Calculated properties

Formula  Symmetry  Theory  Average volume per atom [Å³/atom]  lab value
C₁₆H₂₀MnN₆O₈  P1̄  r2SCAN+rVV10  9  -
Li₃MnPtO₆  C2  r²SCAN  10  -
La₃Pt₈In  R3m  r²SCAN  20  -
RbNa2(CO3)2  C2/m  r²SCAN  15  -
Mg3RhGa2  Immm  r²SCAN  18  -
C  Immm  r2SCAN+rVV10  10  volume 10.30 Å³/atom (diffraction)
C4N4S3  Pbcn  r2SCAN+rVV10  15  volume 16.31 Å³/atom (293 K, diffraction)
BaRuZnGa₂  P4/mmm  r²SCAN  23  -
V2Cr4C3P3  C2/c  r²SCAN  11  -
PdIn  Pm3̄m  r²SCAN  17  -
ScTiPt₂Cu₂Al₂  P4̄m2  r²SCAN  15  -
Pd8CuAg2  C2/m  r²SCAN  15  -